HSE06 run on MgCdZn2Se4 (space group I-42m, #121) finished: theoretical widest DOS gap near the Fermi level EF = 2.405 eV, theoretical HOMO-LUMO gap = 2.405 eV
GGA-PBEsol run on RbMgCrF6 (space group P312, #149), K atom occupying a Rb lattice site, with 16.7% potassium finished: theoretical widest DOS gap near the Fermi level EF = 2.353 eV, theoretical HOMO-LUMO gap = 2.353 eV
r²SCAN run on Fe2ZrO5 (space group Cmcm), neutral O vacancy (next to 3 Fe and 1 Zr), 48-atom cell (remark: doubtful: the moment doesn't fit the electron count, so bands are partly filled on this k-mesh) finished: theoretical widest DOS gap near the Fermi level EF = 0.721 eV, theoretical HOMO-LUMO gap = 0.000 eV
PBE0 run on Na2TlPS4 (space group I-42m, #121), neutral P antisite on the Na site, supercell of 32 atoms finished: theoretical widest DOS gap near the Fermi level EF = 3.048 eV, theoretical HOMO-LUMO gap = 3.048 eV
HSE06 run on CdZn2O3 (space group Cc), N substituting for O (site 1 of 3), 1 in 18 finished: theoretical widest DOS gap near the Fermi level EF = 1.410 eV, theoretical HOMO-LUMO gap = 1.410 eV, net magnetic moment of the simulation cell (spin only) = 1 μ_B, maximum local spin moment = 0.590 μ_B
CAM-B3LYP run on K3HWOS4 (space group Pmn2_1, #31), vanadium atom occupying a W lattice site, substituted fraction x = 1/4 (remark: doubtful) finished: theoretical widest DOS gap near the Fermi level EF = 3.816 eV
r2SCAN+D3(BJ) run on SbSBr (space group C2/m) finished: theoretical widest DOS gap near the Fermi level EF = 1.728 eV, theoretical HOMO-LUMO gap = 1.728 eV [lab value: SbSBr (Pnma): band gap 2.2 eV]
r²SCAN run on ordered ZnS0.25Se0.75 (space group I-42m, #121), neutral Se vacancy (site 1 of 2), supercell of 32 atoms finished: theoretical widest DOS gap near the Fermi level EF = 2.026 eV, theoretical HOMO-LUMO gap = 2.026 eV
GW (G0W0@r2SCAN) run on α-rhombohedral B finished: theoretical widest DOS gap near the Fermi level EF = 2.076 eV, theoretical HOMO-LUMO gap = 2.076 eV [lab value: B (phase not stated): band gap 1.5 eV (300 K)]
HSE12 run on SnGe4S2Te3 (space group Cm, #8), neutral Te vacancy (site 3 of 3), supercell of 30 atoms finished: theoretical widest DOS gap near the Fermi level EF = 0.668 eV, theoretical HOMO-LUMO gap = 0.668 eV
HSE06 run on RbNaPtF6 (space group P312, #149), neutral H interstitial defect, supercell of 27 atoms finished: theoretical widest DOS gap near the Fermi level EF = 3.316 eV, theoretical HOMO-LUMO gap = 3.316 eV, net magnetic moment of the simulation cell (spin only) = 1 μ_B, maximum local spin moment = 0.656 μ_B
HSE06 run on La2LuScO6 (space group P-6m2), Y substituting for Lu, 1 in 4 finished: theoretical widest DOS gap near the Fermi level EF = 4.882 eV, theoretical HOMO-LUMO gap = 4.882 eV
HSE06 run on SrCoO6At (space group P312, #149), neutral O interstitial, supercell of 27 atoms (remark: doubtful) finished: theoretical widest DOS gap near the Fermi level EF = 1.755 eV
HSE06 run on BaNiO3 (space group P6_3mc, #186), Cu atom occupying a Ni lattice site, substituted fraction x = 1/6 (remark: doubtful) finished: theoretical widest DOS gap near the Fermi level EF = 1.081 eV
r²SCAN run on SrLa2P2N6 (space group P-1, #2), neutral La vacancy, supercell of 33 atoms finished: theoretical widest DOS gap near the Fermi level EF = 2.546 eV, theoretical HOMO-LUMO gap = 0.000 eV
HSE06 run on ordered Ge0.125Si0.875 (space group P-4m2, #115), neutral Ge vacancy, supercell of 64 atoms finished: theoretical widest DOS gap near the Fermi level EF = 0.256 eV, theoretical HOMO-LUMO gap = 0.256 eV, maximum local spin moment = 0.000 μ_B
r2SCAN+rVV10 run on MgO8Cl2 (space group P2_1/c, #14), F atom occupying an O lattice site (site 4 of 4), substituted fraction x = 1/32 finished: theoretical widest DOS gap near the Fermi level EF = 4.612 eV, theoretical HOMO-LUMO gap = 1.380 eV
PBEsol+D3(BJ) run on chalcopyrite AgGaTe2 finished: theoretical widest DOS gap near the Fermi level EF = 0.255 eV, theoretical HOMO-LUMO gap = 0.255 eV [lab value: band gap 1.32 eV (chalcopyrite, 300 K)]
HSE06 run on rock-salt PbSe (space group Fm-3m, #225), Pt atom occupying a Pb lattice site, with 3.7% platinum finished: theoretical widest DOS gap near the Fermi level EF = 1.000 eV, theoretical HOMO-LUMO gap = 1.000 eV, net magnetic moment of the simulation cell (spin only) = 2 μ_B, maximum local spin moment = 0.962 μ_B [lab value: undoped PbSe (Fm-3m): band gap 0.27 eV (approximate)]
HSE06+D3(BJ) run on Sn3PtS5Se3 (space group Pm) finished: theoretical widest DOS gap near the Fermi level EF = 1.284 eV, theoretical HOMO-LUMO gap = 1.284 eV
GGA-PBEsol run on Ba2MnS3 (space group Pnma, #62), neutral Mn vacancy, supercell of 48 atoms (remark: not the ground state) finished: theoretical widest DOS gap near the Fermi level EF = 0.785 eV, theoretical HOMO-LUMO gap = 0.000 eV
HSE06 run on FrYO2 (space group P6_3/mmc, #194), S atom occupying an O lattice site, substituted fraction x = 1/16 finished: theoretical widest DOS gap near the Fermi level EF = 3.760 eV, theoretical HOMO-LUMO gap = 3.760 eV
PBEsol0 run on In7GaAsSb7 (space group P1, #1) finished: theoretical widest DOS gap near the Fermi level EF = 0.506 eV, theoretical HOMO-LUMO gap = 0.506 eV
HISS run on perovskite ZnGeO3 (space group Pnma, #62), Cd atom occupying a Zn lattice site, substituted fraction x = 1/8 finished: theoretical widest DOS gap near the Fermi level EF = 4.902 eV, theoretical HOMO-LUMO gap = 4.902 eV